Calculated properties

compound; symmetry; case; lab value; functional; remark; result
Ruddlesden–Popper K3Cd2F7; I4/mmm; -; -; DD-RSH-CAM; -; "onset energy of strong light absorption (abs. coeff. 10/μm) 11.33 eV; power reflection coefficient at 589 nm 2.023 %; n at 589 nm 1.332; k (589 nm) 0.000; n at 193 nm 1.368; k (193 nm) 0.000"
cubic ZnFe₃S₄; #215; -; -; WC; "not the ground state; doubtful"; "electronic density of states near the Fermi level (within about 0.2 eV) 1.013 states/eV per atom; G_Hill 23.59 GPa; Young's modulus (Voigt–Reuss–Hill average) 64.79 GPa; single-crystal elastic constant C11 142.3 GPa; single-crystal elastic constant C12 56.64 GPa; single-crystal elastic constant C44 15.47 GPa"
triclinic Zn₃CdGa₂N₂O₄; #1; +1.5% uniaxial strain along [100]; -; PBEsol; -; electron effective mass m* 0.12 mₑ
trigonal PbCo₂F₆; #162; -; -; r2SCAN+rVV10; -; largest on-site spin moment 2.758 μ_B
NbW8; I4/mmm; -3% biaxial strain in the (001) plane; -; r2SCAN; -; atomic volume 15.6 Å^3/atom
1:2 ordered perovskite Ba₃MgTa₂O₉; -; at 9 GPa; Ba3MgTa2O9 (P-3m1) at ambient pressure: volume = 13.65 Å³/atom (diffraction); AM05; -; atomic volume 12.8 Å^3/atom
monoclinic CsLiTeBr₄Cl₂; #5; at 2 GPa; -; r2SCAN; -; atomic volume 32.6 Å^3/atom
orthorhombic CaSr₂RhO₅; #71; -; -; PET-MAD-S 1.6 (machine-learned potential); -; atomic volume 14.2 Å^3/atom
monoclinic Ge₃Si₂C; #8; at 3 GPa; -; r2SCAN; -; electronic density of states near the Fermi level (within about 0.2 eV) 0.063 states/eV per atom
Mg2C3; Pnnm; -; -; LDA; -; calculated lowest direct band-gap energy E_dir 2.625 eV
NaCrS2; P-3m1; -; -; LDA; -; E_form -1.06 eV per atom
tetragonal CsRb₂ReO₄; #113; -; -; PBEsol; -; "energy relative to the ordered I4̄ structure -1.951 meV atom⁻¹; reciprocal of the direction-averaged inverse hole effective mass 3.648 mₑ"
ScTa2Ga4; I4/mmm; -; -; r2SCAN+D3(BJ)-ATM; -; atomic volume 16.9 Å^3/atom
cubic Ba₂UCrO₆; #225; -; a = 8.297 Å (cubic ordered perovskite); PBEsol; -; "unit-cell parameter a 8.240 Å; mass density 7.844 g/cc; mean NN distance 2.185 Å"
WMo2CrC4; Amm2; -; -; SCAN; -; electronic density of states near the Fermi level (within about 0.4 eV) 0.246 states/eV per atom
trigonal Cd₄Zn₂Se₅Te; #156; -; -; PET-MAD-S 1.6 (machine-learned potential); -; frequency of the lowest Γ-point optical mode (negative values denote imaginary frequencies) 22.31 cm^-1
rhombohedral Ag₃SnF₇; #160; -; -; PBEsol; -; calculated bandgap 0.55 eV
orthorhombic Sr₄Pd₈Bi₃Sb; #42; -1.5% biaxial strain in the (010) plane; -; HSE06; -; calculated bandgap 0.00 eV
rhombohedral Ag₃Mn₃VS₈; #166; on the lattice of Ag3Mn3VSe8; -; HSE06; -; net magnetization 0.87 μ_B/atom
RhPdNi2Ge2; P4mm; +0.75% uniaxial strain along [100]; -; r2SCAN; -; "electronic density of states near the Fermi level (within about 0.2 eV) 0.383 states/eV per atom; strain energy E_s 0.304 meV atom⁻¹; tension-positive uniaxial stress 0.810 GPa"
rhombohedral Pr₂PdZnO₆; #148; -; -; PBEsol; -; net magnetization 0.40 μ_B/atom
tetragonal UWN₄; #123; -; -; PBEsol; -; E_form -0.54 eV per atom
Ca2Ag2CuNi7; Pm; -; -; MS-PBEl; doubtful: it includes the strain energy of another functional's geometry; E_form 0.01 eV per atom
trigonal Ba₃Fe₂SnO₉; #164; -; -; r2SCAN; -; atomic volume 12.9 Å^3/atom